Computed values

Formula & Space group & System & lab value & Theory & Remark & Result \\
\hline
Ag2Au2Sr & I4/mmm & lead atom occupying a silver lattice site, substitution level 1/10 & - & HISS & - & density of states within about 0.4 eV of the Fermi energy 0.311 states/eV per atom \\
AsC2Ti3 & P6_3/mmc & neutral carbon vacancy, 48-atom simulation cell & - & HSEsol & - & density of states within about 0.4 eV of the Fermi energy 0.354 states/eV per atom \\
At2Bi3LiO4 (110) & Amm2 & film 4.0 angstroms in thickness & - & DFT-PBEsol & - & surface energy 0.4 J/m2 \\
AgAlTe2 & I-42d & Hg substituting for Ag, 1 in 8 & undoped AgAlTe2 (I-42d): band gap 2.3 eV & HISS & doubtful & theoretical largest gap near EF 1.522 eV; cell spin magnetic moment 0.500 μ_B; largest atomic spin magnetic moment 0.154 μ_B \\
ordered K0.5Na0.5SrBr3 & R3 & neutral bromine vacancy (site 1 of 2), 30-atom cell, chemical potentials of the pure elements & - & DFT-HSE06 & - & energy of formation 4.3 eV \\
Ti2HgBr4 & C2/m & neutral Br vacancy (site 2 of 2), 28-atom cell, from the pure elements & - & AM05 & doubtful: it includes the strain energy of another functional's geometry & energy of formation 3.7 eV \\
Bi3Ca5O12 & P-62m & neutral bismuth vacancy, 40-atom simulation cell & - & DFT-HSE06 & - & density of states within about 0.4 eV of the Fermi energy 0.163 states/eV per atom \\
SrMgZn2Ge2 & P-3m1 & - & - & DFT-HSE06 & doubtful: it includes the strain energy of another functional's geometry & formation enthalpy -0.3 eV atom⁻¹ \\
ordered Hf0.5Ti0.5Br3 & P-31m & neutral hafnium interstitial, 24-atom simulation cell & - & r2SCAN+D3(BJ) & doubtful & density of states within about 0.4 eV of the Fermi energy 0.244 states/eV per atom; spin polarisation in the vicinity of the Fermi level -3.93 %; cell spin magnetic moment 2.002 μ_B \\
HfVGa & - & (100) film, about 9 Å thick (on the ordered crystal's own axes), with In for the outermost Ga & - & HSE12s & - & workfunction 4.1 eV \\
CrCuAl & P4/nmm & (101) surface, 8.3 Å film & - & HSE12s & - & workfunction 3.9 eV \\
La4SbSe2Sn & P2/m & neutral antimony-on-selenium antisite (site 2 of 2), 32-atom cell, chemical potentials of the pure elements & - & DFT-r2SCAN & doubtful & energy of formation 1.6 eV \\
PtTiY & P-62m & - & - & SevenNet-l3i5 (machine-learned potential) & - & formation enthalpy -0.9 eV atom⁻¹ \\
MoS8TaTi2 & Imm2 & neutral sulfur vacancy (site 1 of 4), 24-atom cell, chemical potentials of the pure elements & - & r2SCAN+D3(BJ)-ATM & - & energy of formation 3.4 eV \\
CuO4S & P2_1/m & two-dimensional (2D) nanosheet, thickness 1 layer & - & r2SCAN+D4 & not the ground state & largest atomic spin magnetic moment 0.670 μ_B \\
D0c AlPt3 & - & - & - & OFR2 & - & density of states within about 0.4 eV of the Fermi energy 0.502 states/eV per atom \\